Computed values

crystal	space group	system	lab value	functional	remark	result
wurtzite MgTe	-	-	-	PET-MAD-S 1.6+D3(BJ) (machine-learned potential)	-	stiffness matrix element C44 10.55 GPa; Poisson's ratio (Voigt–Reuss–Hill average) 0.345; longitudinal sound speed in the polycrystalline material 3.713 km/s; transverse sound velocity v_t of the polycrystalline aggregate 1.805 km/s; Debye temperature Θ_D from the average sound velocity 187.9 K
monoclinic In4S3Se	Pm, no. 6	[001]–[010] shear strain: +3.6%	-	HSE03	doubtful: the k-points may have missed a band edge, or a crossing of bands	calculated band-gap energy 1.36 eV
orthorhombic CoMn2Ni4Pd	Pmmm, no. 47	-	-	MACE-MPA-0 (machine-learned potential)	-	B_0 175 GPa
orthorhombic AlB2N3	Imm2, no. 44	-	-	GGA-PBE	-	calculated smallest valence-to-conduction band gap at the same k-point 3.289 eV
cubic Ba2O6TaY	-	-	band gap 4.6 eV (powder, diffuse reflectance)	GGA-PBEsol	-	calculated smallest valence-to-conduction band gap at the same k-point 3.331 eV
rock-salt PbSe	Fm-3m	-	electron mass 0.3 m_e (NaCl type, 300 K, density-of-states)	rev-vdW-DF2	-	CBM effective mass 0.12 m0
orthorhombic AlAuBr4	Cmmm, no. 65	-	-	PBEsol0	-	calculated band-gap energy 1.52 eV
rhombohedral BiGe2SbTe5	R3m, no. 160	+1.6% isotropic strain within the (0001) plane	-	rev-vdW-DF2	-	lattice parameter a 4.328 Å; unit-cell edge length c 52.90 Å; density 6.468 g/cc; mean nearest-neighbour distance 2.990 Å; d_min(Bi–first shell) 3.097 Å; distance from Bi to its farthest first-shell neighbor 3.219 Å
orthorhombic Co2Ge3Sc3	Cmcm, no. 63	-	-	GGA-PBE	-	largest atomic spin magnetic moment 0.000 μ_B
tetragonal CaHf2O6Pb	P4/mmm, no. 123	-	-	r²SCAN	doubtful	hole effective mass m_h* harmonically averaged over directions 1.910 m0
cubic FeNi	Pm-3m, no. 221	-	Fe0.5Ni0.5 (alloy, Fm-3m): ordered moment 2.54 μB (single crystal, for Fe, 300 K, disordered, neutron scattering)	GGA-PBE	-	electronic DOS in a window of about ±0.2 eV centered on the Fermi energy 1.547 states/eV per atom; mean Fermi velocity ⟨v_F⟩ 2.685 10⁵ m/s; DOS spin polarization near E_F -78.68 %; largest atomic spin magnetic moment 2.753 μ_B
triclinic AsIn5NP3	P1, no. 1	Cm atomic arrangement	-	GFN1-xTB (tight binding)	-	volume per atom 24.6 A^3/atom
cubic Gd6Ge7Ni16	Fm-3m, no. 225	-	-	PBE+U	-	volume per atom 15.0 A^3/atom
B2 NiAl	Pm-3m	+2% uniaxial strain along [110], other dimensions held	-	GGA-PBEsol	-	electronic DOS in a window of about ±0.2 eV centered on the Fermi energy 0.417 states/eV per atom; mean Fermi velocity ⟨v_F⟩ 7.014 10⁵ m/s; elastic strain energy 4.610 meV per atom; σ (uniaxial, tension positive) 6.133 GPa
In2AlAsSb2	Imm2	at 4.5 GPa	-	PBE+D4	-	volume per atom 28.5 A^3/atom
monoclinic O7ScSi2Y	C2, no. 5	-	-	r²SCAN	-	static dielectric constant κ 9.6